r2SCAN gives LaAg2Si2 (I4/mmm, No. 139) a volume of 19.8 Å³/atom. In the lab, it shows a volume of 19.63 Å³/atom (diffraction).